Within GGA-PBEsol, tetragonal BaMoO₄ (pressure: 6 GPa) is found to have a bulk modulus B of 89 GPa. As measured, BaMoO4 (scheelite, I41/a) has a bulk modulus of 56 GPa (high-pressure synchrotron powder X-ray diffraction).
PtAu (space group P4/mmm) was studied in PET-MAD-S 1.6 (machine-learned potential) (remark: doubtful: it relaxed to a cell whose proportions differ from the given one's by over 8%), where its bulk modulus B equals 172 GPa.
Within GGA-PBEsol, ordered ScAs₀.₂₅P₀.₇₅ (space group Pm3̄m) is found to have a bulk modulus B of 101 GPa.
Within DFT-LDA, CsCl-type RhAl (pressure: 6 GPa) is found to have a bulk modulus B of 254 GPa.
Within DFT-LDA, CsCl-type CsI (space group Pm3̄m) is found to have a bulk modulus B of 17 GPa. In experiments on CsI (Pm-3m), the bulk modulus is 12.5 GPa (isothermal, piston-cylinder compression).
ZrWTi2Ge4 (space group I-4m2) was studied in GGA-PBEsol, where its bulk modulus B equals 136 GPa.
Within PET-OMAD-S (machine-learned potential), In₂GaP₂As (space group I4̄m2) is found to have a bulk modulus B of 65 GPa.
WSi₂C₃ (space group I4̄m2) was studied in GGA-PBEsol, where its bulk modulus B equals 226 GPa.
rocksalt PbSe (space group Fm3̄m) was studied in PET-OMAD-S (machine-learned potential), where its bulk modulus B equals 48 GPa. In experiments on it, the bulk modulus is 47.9 GPa (rock salt, 298 K, high-pressure neutron powder diffraction).
Ge3Si (space group P-4m2) (+3% uniaxial strain along [001]) was studied in GGA-PBEsol, where its bulk modulus B equals 70 GPa.
AlH3 (space group R-3c) (at 15 GPa) was studied in GGA-PBEsol, where its bulk modulus B equals 100 GPa. When AlH3 (R-3c) is measured, the bulk modulus is 45.3 GPa (powder, synchrotron X-ray diffraction in a diamond anvil cell to about 50 GPa).
Ti2RuCu (space group P4/mmm) was studied in GGA-PBEsol, where its bulk modulus B equals 183 GPa.
zincblende ZnS (pressure: 10 GPa) was studied in GGA-PBEsol, where its bulk modulus B equals 122 GPa. Experiment gives ZnS (sphalerite, F-43m) at ambient pressure a bulk modulus of 77.1 GPa (298 K, adiabatic).
Within PET-OMAD-S (machine-learned potential), zincblende ZnO is found to have a bulk modulus B of 143 GPa. When ZnO (wurtzite, P63mc) is measured, the bulk modulus is 139.4 GPa.
CsCl-type MgTl was studied in GGA-PBEsol, where its bulk modulus B equals 40 GPa.
Within GGA-PBEsol, hexagonal diamond Si is found to have a bulk modulus B of 94 GPa. Measurements on Si (Fd-3m) find a bulk modulus of 98 GPa (isothermal).
Within DFT-LDA, NaCl-type AgCl is found to have a bulk modulus B of 70 GPa. In experiments on it, the bulk modulus is 44 GPa (adiabatic).
Within GGA-PBEsol, MoTaW₂ (space group P4/mmm) is found to have a bulk modulus B of 286 GPa.
Hg2STe (space group R3m) was studied in GGA-PBEsol, where its bulk modulus B equals 48 GPa.
AlNi (space group R3̄m) was studied in GGA-PBEsol, where its bulk modulus B equals 156 GPa. In experiments on AlNi (Pm-3m), the bulk modulus is 158 GPa.
Ti2NbCN2 (space group I4mm) was studied in SevenNet-l3i5 (machine-learned potential), where its bulk modulus B equals 265 GPa.
full-Heusler HfNi₂Sn was studied in GGA-PBEsol, where its bulk modulus B equals 172 GPa.
Nb (pressure: 8 GPa) was studied in GGA-PBEsol, where its bulk modulus B equals 211 GPa. Measurements on Nb (bcc, Im-3m) at ambient pressure find a bulk modulus of 170.2 GPa.
Within GGA-PBEsol, NaCl-type KBr is found to have a bulk modulus B of 16 GPa. When it is measured, the bulk modulus is 14.64 GPa (NaCl structure, ultrasonic).